{"compound": "ScCr2Si2", "space_group": "I4/mmm", "method": "MACE-MPA-0 (machine-learned potential)", "remark": "not the ground state", "average volume per atom [Å^3/atom]": 14.5}
{"compound": "scandium tungsten oxide Sc6WO12", "space_group": "No. 148", "method": "PBEsol", "average volume per atom [Å^3/atom]": 11.2, "observed": "volume 11.64 Å³/atom (diffraction)"}
{"compound": "intermetallic ScAuAl", "space_group": "No. 190", "system": "(10-10) plane strained biaxially by +0.8%", "method": "HSE06", "average volume per atom [Å^3/atom]": 18.6}
{"compound": "Hg3ZnSe3Te", "space_group": "No. 6", "method": "r2SCAN", "computed energy gap [eV]": 0.00}
{"compound": "sodium rhodium selenide NaRhSe2", "space_group": "No. 166", "method": "PBEsol", "average volume per atom [Å^3/atom]": 20.1}
{"compound": "intermetallic Ta5Nb2", "space_group": "No. 139", "system": "(001) plane strained biaxially by -1.5%", "method": "PBEsol", "strain energy [meV atom⁻¹]": 7.137, "average in-plane stress (tensile positive) [GPa]": -4.274}
{"compound": "cesium titanium selenide CsTiSe2", "space_group": "No. 15", "method": "PBEsol+SOC", "net magnetization [μB/atom]": 0.25}
{"compound": "intermetallic Zr2Co2Li", "space_group": "No. 71", "system": "uniaxial [010] strain of -3%, laterally clamped", "method": "PBEsol", "reflectivity at 589 nm [%]": 53.74, "optical constant n at 589 nm": 3.251, "Im(ñ) at 589 nm": 3.168, "optical constant n at 193 nm": 0.789, "Im(ñ) at 193 nm": 2.178}
{"compound": "gurimite (Ba3V2O8)", "system": "(0001) plane strained biaxially by +2%", "method": "r2SCAN", "directionally averaged hole effective mass (harmonic mean) [m_0]": 2.363, "strain energy [meV atom⁻¹]": 4.374, "average in-plane stress (tensile positive) [GPa]": 2.378}
{"compound": "Cu2PbSe2Te", "space_group": "No. 44", "method": "r2SCAN", "average volume per atom [Å^3/atom]": 26.0}
{"compound": "KSbTe2", "space_group": "R3m", "system": "on the lattice of RbSbTe2", "method": "PBEsol", "bulk modulus B [GPa]": 23}
{"compound": "intermetallic Zr3Co3Zn2Hg", "space_group": "No. 38", "method": "HISS", "computed energy gap [eV]": 0.00}
{"compound": "nickel aluminum germanide Ni7AlGe2", "space_group": "No. 139", "system": "(001) plane strained biaxially by +0.75%", "method": "MS0", "electronic density of states near the Fermi level (within about 0.2 eV) [states/eV per atom]": 0.505}
{"compound": "beryllium silver lead telluride BeAg2PbTe4", "space_group": "No. 40", "method": "r2SCAN", "formation energy per atom [eV per atom]": -0.15}
{"compound": "NbPtSe3Te", "space_group": "Cm", "method": "PBEsol+DMFT", "largest persistent d-electron local moment in the paramagnet [μ_B]": 0.132, "maximum equal-time d-shell moment [μ_B]": 1.714, "quasiparticle mass renormalization": 1.051}
{"compound": "C18H10S4", "space_group": "P-1", "system": "at 8 GPa", "method": "PBEsol+D3(BJ)", "computed min. direct gap [eV]": 0.564}